Computed values

Calculations on CaF2-type cobalt disilicide (+1% uniaxial strain along [111], other dimensions held) with GGA-PBEsol yield a calculated band-gap energy of 0.00 eV.
Calculations on α-cobalt with r²SCAN yield a density of electronic states g(E) within roughly 0.2 eV on either side of the Fermi level of 0.806 states/eV per atom, an average electron speed at the Fermi level of 3.876 10⁵ m/s, a spin polarization around the Fermi energy of -69.95 % and a maximum atom-resolved spin moment of 1.755 Bohr magnetons. In experiments on it, the ordered moment is 1.72 μB (for Co, 0 K, neutron diffraction).
With BLYP+U, we obtain for infinite-layer CaCoO2 (P4/mmm) (-1.6% uniaxial strain along [100]) a magnetic moment per atom of 0.65 μB/atom.
With r²SCAN, we obtain for Ni2InSn (P4mm) (at 4 GPa) a density of electronic states g(E) within roughly 0.2 eV on either side of the Fermi level of 0.377 states/eV per atom and an average electron speed at the Fermi level of 6.057 10⁵ m/s.
With TPSS, we obtain for wurtzite gallium nitride (P63mc) an average volume per atom of 11.6 A^3/atom. Experiment gives it a volume of 11.52 Å³/atom (diffraction).
With r²SCAN, we obtain for ordered CdSe0.5Te0.5 (R3m) an average volume per atom of 32.0 A^3/atom.
Calculations on ordered AlAs0.5Sb0.5 (R3m) with GGA-PBE yield a hole effective mass mh* harmonically averaged over directions of 0.202 m_0.
With PW91, we obtain for MgZnGe2O6 (R3) a calculated smallest direct gap of 3.145 eV.
With GGA-PBE, we obtain for ScBiO3 (I4/mcm) a ρ of 6.446 g cm⁻³, a mean nearest-neighbour distance of 2.262 angstrom, a lattice parameter along the a axis of 6.095 angstrom, a lattice parameter c of 8.373 angstrom and an average nearest-neighbor distance at the 6-coordinate Bi site of 2.264 angstrom.
Calculations on Ba3Sn2O7 (I4/mmm) with rigid-ion Morse (force field) (remark: without LO-TO splitting) yield a highest-frequency Γ mode without LO–TO splitting of 674 cm-1.
Calculations on titanium dioxide (P42/nmc) with LDA yield an average volume per atom of 9.3 A^3/atom. In experiments on TiO2 (P42/mnm), the volume is 10.39 Å³/atom (diffraction).
Calculations on Cd2Zn2S3Se (P3m1) (-1.5% biaxial strain in the (0001) plane) with GGA-PBEsol (remark: without LO-TO splitting) yield a highest-frequency Γ mode without LO–TO splitting of 337 cm-1.
Calculations on SiTi (Fm-3m) (-1.5% biaxial strain in the (001) plane) with GGA-PBE yield a calculated band-gap energy of 0.00 eV. As measured, unstrained SiTi (Pnma) has a band gap of 0 eV (metallic, no gap).
With PBE+D3(BJ), we obtain for ReSTe (R3m) a lattice parameter along the a axis of 3.238 angstrom, a lattice parameter c of 19.66 angstrom, a ρ of 9.655 g cm⁻³ and a mean nearest-neighbour distance of 2.500 angstrom.
Calculations on In3P2As (Pmm2) (-1% biaxial strain in the (001) plane) with rev-vdW-DF2 (remark: doubtful: the gap is so narrow that the bands may be crossed or inverted) yield a calculated band-gap energy of 0.09 eV.
Calculations on an atomically thin sheet of tin monoxide (+6% biaxial strain in its plane) with r²SCAN yield an electron affinity of 2.73 eV.
Calculations on Bi3SbSe3Te3 (Pm) with LDA yield an average volume per atom of 29.7 A^3/atom.
With GGA-PBE, we obtain for T′-praseodymium cuprate (at 10 GPa) a lattice parameter along the a axis of 3.904 angstrom, a lattice parameter c of 11.57 angstrom, a ρ of 7.707 g cm⁻³, a mean nearest-neighbour distance of 2.152 angstrom, a shortest center-to-vertex distance in the Pr coordination polyhedron of 2.303 angstrom and a distance from praseodymium to the furthest atom in its first coordination sphere of 2.570 angstrom. In experiments on Pr2CuO4 (I4/mmm) at ambient pressure, a = 3.961, c = 12.22 Å (298 K, powder XRD).
With CHGNet 0.3.0 (machine-learned potential), we obtain for B2 CoFe (-2% uniaxial strain along [110]) a softest optical mode frequency at q = 0 (negative if unstable) of 151.4 cm-1.
With HSE06@PBE, we obtain for 3C-silicon carbide (-1% biaxial strain in the (001) plane) a calculated band-gap energy of 2.19 eV. Measurements on unstrained SiC (β, sphalerite, F-43m) find a band gap of 2.3 eV (298 K).
With GGA-PBEsol, we obtain for ordered Ta0.5Nb0.5C (P-6) (-1.6% biaxial strain in the (0001) plane) a calculated band-gap energy of 0.00 eV.
Calculations on Hf2SSeTe2 (P3m1) with rev-vdW-DF2 yield a density of electronic states g(E) within roughly 0.2 eV on either side of the Fermi level of 0.199 states/eV per atom.
Calculations on HfSSe (P2/m) with PET-OMat-S+D3(BJ) (machine-learned potential) yield an average volume per atom of 23.0 A^3/atom.
With GGA-PBEsol, we obtain for scandium aluminate (C2/m) (-1.6% biaxial strain in the (001) plane) a softest optical mode frequency at q = 0 (negative if unstable) of 107.5 cm-1, a mean electronic dielectric constant ε∞ of 3.817 and a n∞ (orientational average) of 1.954.